DFT results

crystal; case; theory; calculated band gap [eV]; measured
CrB-type niobium monoboride; +1.6% biaxial strain in the (001) plane; r2SCAN+D3(BJ); 0.00; unstrained NbB (Cmcm): band gap = 0 eV (a metal, no gap)